DFT results

crystal, symmetry, system, observed, method, remark, result
Fe₂Ni₉Sn, P4/mmm, -, -, HSE, doubtful: it includes the strain energy of another functional's geometry, formation energy from the elements -0.21 eV per atom
SnZn4Se5, I4/mmm, at 15 GPa, -, OFR2, -, electronic density of states near the Fermi level (within about 0.2 eV) 0.193 states/eV per atom
Hf₃V₂O₁₀, R-3m, -, -, r²SCAN, -, "density ρ 8.912 g cm⁻³; average nearest-neighbour interatomic distance 2.085 angstrom; lattice constant a 3.492 angstrom; lattice parameter c 42.19 angstrom; ⟨dNN⟩ (V site, 8-fold coordination) 2.081 angstrom"
AsOF, Cc, +3% biaxial strain in the (100) plane, -, DD-r2SCANH, -, calculated minimum direct energy gap 7.625 eV
Pb₄Si₇C, P3m1, -, -, HSE, -, calculated electronic band gap 0.00 eV
SrAuBi, P63/mmc, -, volume = 28.80 Å³/atom (diffraction), GGA-PBEsol, -, atomic volume 29.0 Å^3/atom
AgFe₂SbTe₄, Aem2, +2.4% biaxial strain in the (001) plane, -, GGA-PBEsol, -, net spin moment 0.03 μB/atom
Ga₃In₂P₂Sb₃, I-4m2, -, -, HSE, doubtful: it includes the strain energy of another functional's geometry, formation energy from the elements -0.24 eV per atom
Mn₂AlZn, P4/mmm, -, -, SevenNet-0 (machine-learned potential), -, lowest optical phonon frequency at Γ (imaginary shown as negative) 113.0 1/cm
PdGeS, Pca2₁, -, -, GGA-PBEsol, -, transverse elastic wave velocity in the polycrystal 3.005 km s⁻¹; θD from the mean sound velocity 389.9 K
Ga₈P₇Sb, I-42m, +0.8% biaxial strain in the (001) plane, -, TPSS, -, hole effective mass (harmonic mean over directions) 0.193 m₀
A15 V3Au, Pm-3n, +1.5% biaxial strain in the (111) plane, "unstrained V3Au (A15, Pm-3n): band gap = 0 eV (a metal, no gap)", AM05, -, calculated electronic band gap 0.00 eV
Fe₇Co₃, P3m1, -, -, r²SCAN, -, lattice constant a 2.497 angstrom; lattice parameter c 21.53 angstrom; density ρ 8.110 g cm⁻³; average nearest-neighbour interatomic distance 2.485 angstrom
Hf₂S₂SeTe, Cm, at 4 GPa, -, r²SCAN, -, electronic density of states near the Fermi level (within about 0.2 eV) 0.057 states/eV per atom
delta-AuSn, P63/mmc, -1.5% uniaxial strain along [0001], -, TASK, -, electronic density of states near the Fermi level (within about 0.2 eV) 0.289 states/eV per atom; mean Fermi speed 13.12 10⁵ m/s
Ta2MoPd9, P4/mmm, -, -, MACE-MPA-0 (machine-learned potential), -, atomic volume 15.6 Å^3/atom
wolframite indium tantalate, P2/c, -, -, WC, -, calculated minimum direct energy gap 3.786 eV
Cd₃In₂Al, Cmmm, -2.4% biaxial strain in the (001) plane, -, PET-MAD-S 1.6 (machine-learned potential), -, strain-induced change in total energy 3.479 meV per atom; mean in-plane stress σ∥ (positive = tensile) -1.009 GPa
Mg₃Pd₄Ga₂, P-3m1, +2.4% biaxial strain in the (0001) plane, -, HSE, doubtful, strain-induced change in total energy 11.72 meV per atom
LaCoIn4, Cmcm, -, -, SevenNet-l3i5 (machine-learned potential), without LO-TO splitting, top zone-centre optical mode 176 1/cm
germanium tetrafluoride, C2/c, -, -, M11, -, calculated electronic band gap 14.13 eV
Zr₂N₂O, I4/mmm, "+3% biaxial strain in the (100) plane, other dimensions held", -, GLLB-SC, doubtful, hole effective mass (harmonic mean over directions) 0.860 m₀
BeZn₃S₃Se, P3m1, -, -, PET-OMAD-S (machine-learned potential), -, lowest optical phonon frequency at Γ (imaginary shown as negative) 55.54 1/cm
SnSi₄C₃Ge₂, Imm2, +0.5% biaxial strain in the (100) plane, -, r2SCAN+rVV10, -, electronic density of states near the Fermi level (within about 0.2 eV) 0.146 states/eV per atom; strain-induced change in total energy 0.238 meV per atom; mean in-plane stress σ∥ (positive = tensile) 0.577 GPa
BaSrRu₂O₆, P6₃/mmc, at 4 GPa, -, GGA-PBEsol, -, atomic volume 12.5 Å^3/atom
TaNbBi₂P₂, Pm, -, -, DFT-LDA, -, electronic density of states near the Fermi level (within about 0.4 eV) 0.469 states/eV per atom
BaSeI, Immm, -, -, DD-r2SCANH, -, calculated minimum direct energy gap 3.936 eV
Pb₂Mn₂STe₃, C2/m, on the lattice of Pb2Cd2STe3, -, r²SCAN, -, largest local magnetic moment (spin contribution) 4.504 μ_B
K₂CdTiO₄, I-4, +3.38% shear strain between [001] and [110], -, r²SCAN, -, me* 0.69 m₀
tellurium dioxide, P4₂/mbc, -, "TeO2 (alpha-TeO2 (paratellurite), P41212): smallest direct gap = 3.79 eV (powder, diffuse reflectance spectroscopy)", rSCAN, -, calculated minimum direct energy gap 3.931 eV
MgRh₅P, P4/mmm, -, -, r²SCAN, -, atomic volume 14.2 Å^3/atom
Ti₅Pt, C2/m, on the lattice of V5Pt, -, r²SCAN, -, electronic density of states near the Fermi level (within about 0.2 eV) 1.393 states/eV per atom; shear modulus (VRH average) 36.55 GPa; Young's modulus (Voigt–Reuss–Hill average) 104.7 GPa; Poisson's ratio from the Hill-averaged bulk and shear moduli 0.433; polycrystalline longitudinal sound velocity 5.867 km s⁻¹; transverse elastic wave velocity in the polycrystal 2.021 km s⁻¹